Within PET-OMat-S+D3(BJ) (machine-learned potential), beta-Sb2Te3 (space group C2/m) is found to have a volume of 31.1 Å³ per atom. Measurements on Sb2Te3 (R-3m) find a volume of 31.97 Å³/atom (302 K, diffraction).
Within PET-OMat-S (machine-learned potential), La2FeCoSi2 (space group P-4m2, #115) is found to have a volume of 19.9 Å³ per atom.